Calculated properties

B19 MoRh by DFT (r2SCAN) -> lowest optical-branch frequency at the BZ center (negative for an imaginary mode) 42.08 1/cm
NaAsS<sub>2</sub> in #166 by DFT-LDA (remark: doubtful) -> m<sub>h</sub>* (harmonic average over directions) 0.846 m0
Zn<sub>5</sub>S<sub>4</sub>Se in #160 by SevenNet-l3i5 (machine-learned potential) -> elastic stiffness c44 24.17 GPa, VRH Poisson's ratio 0.319, v<sub>L</sub> (polycrystal) 4.974 km/s, polycrystalline transverse sound velocity 2.565 km/s, Debye temperature derived from elastic moduli 310.4 K
Y<sub>3</sub>Pd<sub>2</sub>Ga in #123 by rVV10 (remark: doubtful: it includes the strain energy of another functional's geometry) -> ΔE<sub>f</sub> -0.79 eV per atom
Ti2NbSi3 in P-6m2, on the lattice of Ti2NbAl3 by vdW-DF3-opt1 -> electronic density of states near the Fermi level (within about 0.2 eV) 0.493 states/eV per atom
WNi2Al3 in P4/mmm by DFT (r2SCAN) -> average volume per atom 12.9 A^3/atom
GaAlAs2 in C2/m by DFT (r2SCAN) -> average volume per atom 23.4 A^3/atom
CdI2-type hafnium(IV) telluride, under 1 GPa pressure by rev-vdW-DF2 (remark: without LO-TO splitting) -> ω<sub>max</sub>(Γ) 184 1/cm
BaPtZn<sub>3</sub> in #107 by WC -> electronic density of states near the Fermi level (within about 0.2 eV) 0.488 states/eV per atom
Ba<sub>3</sub>W<sub>2</sub>O<sub>9</sub> in #166 by hybrid DFT (HSE06) -> calculated energy gap 4.21 eV
GaAlBAs<sub>3</sub> in #20 by DFT (PBEsol) -> average volume per atom 19.2 A^3/atom
Cu<sub>3</sub>NiAl<sub>8</sub> in #221, with the lattice vectors of NiPt<sub>3</sub>Al<sub>8</sub> by DFT (r2SCAN) -> mean nearest-neighbour distance 2.493 Å, average distance from the Cu site to its 8 nearest neighbors 2.547 Å
Mg4CdO5 in C2/m by DFT (PBEsol) -> Debye temperature derived from elastic moduli 689.5 K
Hg<sub>2</sub>Zn<sub>2</sub>Se<sub>3</sub>Te in #5 by hybrid DFT (HSE06) -> ΔE<sub>f</sub> -0.55 eV per atom
pyrite-type nickel disulphide by M11-L -> electronic density of states near the Fermi level (within about 0.4 eV) 0.794 states/eV per atom
MgAgZn in P-6m2 by PET-MAD-S 1.6 (machine-learned potential) -> shear modulus (VRH average) 36.31 GPa, aggregate Young's modulus Y (VRH) 93.34 GPa, elastic stiffness c11 148.9 GPa, elastic stiffness c12 68.14 GPa, elastic stiffness c13 30.22 GPa, elastic stiffness c33 113.7 GPa
plumbous oxide (PbO) in #136 by DFT (PBEsol) -> average volume per atom 18.1 A^3/atom [experiment: PbO (P4/nmm): volume 19.64 Å³/atom (2 K, diffraction)]
TaSnSSe<sub>3</sub> in #156 by DFT-LDA -> electronic density of states near the Fermi level (within about 0.2 eV) 0.561 states/eV per atom
TaNbMoAl in #99 by LAK -> electronic density of states near the Fermi level (within about 0.2 eV) 0.537 states/eV per atom, average electron speed at the Fermi level 3.362 10⁵ m/s
molybdenum (Mo), ε<sub>biax</sub> = -0.8% in the (111) plane by OFR2 -> average volume per atom 15.3 A^3/atom [experiment: unstrained Mo (Im-3m): volume 15.59 Å³/atom (diffraction)]
CrMn2Ni in P4/mmm, +1.5% uniaxial strain along [100] by PBEsol+DMFT -> long-time d-shell moment in the paramagnet (maximum over sites) 3.444 Bohr magnetons, maximum instantaneous local moment of a d shell 3.627 Bohr magnetons
CdHg<sub>5</sub>S<sub>4</sub>Te<sub>2</sub> in #156, ε = +3% along [11-20], all other strain components zero by DFT (r2SCAN) (remark: without LO-TO splitting) -> ω<sub>max</sub>(Γ) 265 1/cm
Pd<sub>3</sub>AgCu<sub>2</sub> in #164 by r²SCAN+D3(BJ) -> ΔE<sub>f</sub> -0.07 eV per atom
Ca<sub>3</sub>Sn<sub>2</sub>GeTe<sub>6</sub> in #1 by DFT (PBEsol) -> average volume per atom 30.6 A^3/atom
SrMg2H6 in P-31m, -2.25% biaxial strain in the (11-20) plane, other dimensions held by DFT (PBEsol) -> calculated minimum direct band gap 2.607 eV
zinc-blende gallium mononitride in #216, ε<sub>biax</sub> = +2.4% in the (110) plane, all other strains zero by DFT-LDA -> E<sub>strained</sub> − E<sub>unstrained</sub> 17.99 meV/atom, average in-plane normal stress (+ tensile, − compressive) 10.24 GPa
BeHgGeSe<sub>4</sub> in #82 by HISS (remark: without LO-TO splitting) -> ω<sub>max</sub>(Γ) 497 1/cm
ZrTi<sub>2</sub>PdO in #140 by WC -> electronic density of states near the Fermi level (within about 0.2 eV) 0.845 states/eV per atom
Ga<sub>2</sub>AlP<sub>2</sub>As in #44, ε<sub>biax</sub> = +3% in the (010) plane by DFT (r2SCAN) -> lowest optical-branch frequency at the BZ center (negative for an imaginary mode) 96.91 1/cm, orientation-averaged phonon thermal conductivity at 300 K 32.01 W m⁻¹ K⁻¹, κ<sub>l</sub>,avg (300 K, no isotope scattering) 32.66 W m⁻¹ K⁻¹
reidite-type hafnium(IV) silicate, ε<sub>biax</sub> = +1.2% in the (110) plane by HSE12s -> calculated energy gap 6.87 eV [experiment: unstrained HfSiO4 (amorphous): band gap 6.0 eV]
BaPbCdO2Cl2 in Cm by DFT (r2SCAN) (remark: doubtful: two programs disagree under PBEsol) -> average distance from the Ba site to its 3 nearest neighbors 2.591 Å
Sc3O in R-3c by DFT (PBEsol) -> resistivity ρ at 300 K 69.1 μΩ cm